Computed values

ZnSnS2 in P-6m2, No. 187
functional: GGA-PBEsol
theoretical min. direct gap: 1.370 eV

4H-SiC in P63mc
functional: RPBE
theoretical min. direct gap: 3.346 eV
experiment: SiC (cubic, F-43m): smallest direct gap = 6.0 eV (300 K)

CdSrF4 in P4/mmm, No. 123, lattice fixed to that of SrPbF4
functional: HSE06@PBE
theoretical min. direct gap: 5.803 eV

beta-Si3N4
functional: GGA-PBE
theoretical min. direct gap: 4.452 eV
experiment: Si3N4 (c (cubic), Fd-3m): band gap = 4.8 eV

w-AlN, lattice fixed to that of GaN
functional: GGA-PBE
theoretical min. direct gap: 3.250 eV
experiment: unstrained AlN (wurtzite, P63mc): band gap = 6.2 eV (300 K, direct)

AlIn4SbPAs5 in Cm, No. 8
functional: HSE06@PBE
theoretical min. direct gap: 0.929 eV

Ga7InPAs7 in Cm, No. 8
functional: GGA-PBE
remark: doubtful: the gap is so narrow that the bands may be crossed or inverted
theoretical min. direct gap: 0.035 eV

C in Fd-3m, No. 227
functional: HSE
theoretical min. direct gap: 6.932 eV
experiment: smallest direct gap = 7.4 eV (diamond, single crystal, 300 K, type IIa, optical)

monoclinic CaC2-II
functional: HSE
theoretical min. direct gap: 3.921 eV

MoW3S6Te2 in Pm, No. 6, +0.75% (001) biaxial strain
functional: r2SCAN+D3(BJ)
theoretical min. direct gap: 1.470 eV

monoclinic KO3Cl in P21/m
functional: r2SCAN0
theoretical min. direct gap: 8.244 eV
experiment: band gap = 8.0 eV (reflection and photoemission yield spectra)

half-Heusler BiCoZr
functional: GW (G0W0@PBEsol)
theoretical min. direct gap: 1.702 eV

ScBN2 in P3m1
functional: PBE0
theoretical min. direct gap: 3.929 eV

SnHfSe4 in P-3m1, No. 164, ε_biax = +1.6% in the (0001) plane, all other strains zero
functional: PBE+D3(BJ)
theoretical min. direct gap: 1.016 eV

BN in F-43m, No. 216, +3% [111] uniaxial strain, lateral dimensions fixed
functional: HSE
theoretical min. direct gap: 9.642 eV
experiment: BN (hexagonal (layered), P63/mmc): smallest direct gap = 6.42 eV (film, 300 K, photocurrent excitation spectroscopy)

cubic SrTiO3 in Pm-3m, +2.25% uniaxial strain along [111]
functional: optB88-vdW
theoretical min. direct gap: 2.111 eV
experiment: unstrained SrTiO3 (cubic perovskite, Pm-3m): smallest direct gap = 3.75 eV

Cd7ZnS8 in P3m1, on the lattice of Cd7ZnSe8
functional: HSE06@PBE
theoretical min. direct gap: 1.772 eV

Zn5CdO6 in Cm, No. 8, lattice fixed to that of CoZn5O6
functional: HSE
theoretical min. direct gap: 2.128 eV

SnPbLa2O6 in I4/m, No. 87
functional: AM05
theoretical min. direct gap: 1.611 eV

NiPS3 in C2/m, No. 12, -0.5% (001) biaxial strain
functional: DFT-LDA
theoretical min. direct gap: 0.501 eV
experiment: unstrained NiPS3 (C2/m): band gap = 1.6 eV

AlInAsSb in P3m1, No. 156
functional: HSEsol
theoretical min. direct gap: 0.650 eV

Ge4S2SeTe in Cm, +3% uniaxial strain along [001], other dimensions held
functional: RPBE
remark: doubtful: it relaxed to a cell whose proportions differ from the given one's by over 8%
theoretical min. direct gap: 0.863 eV

TiHfO4 in R-3m, No. 166
functional: WC
theoretical min. direct gap: 1.836 eV

SnO in Cmc21, No. 36, under 6 GPa
functional: HSE06@PBE
theoretical min. direct gap: 1.916 eV
experiment: SnO (P4/nmm) at ambient pressure: smallest direct gap = 2.27 eV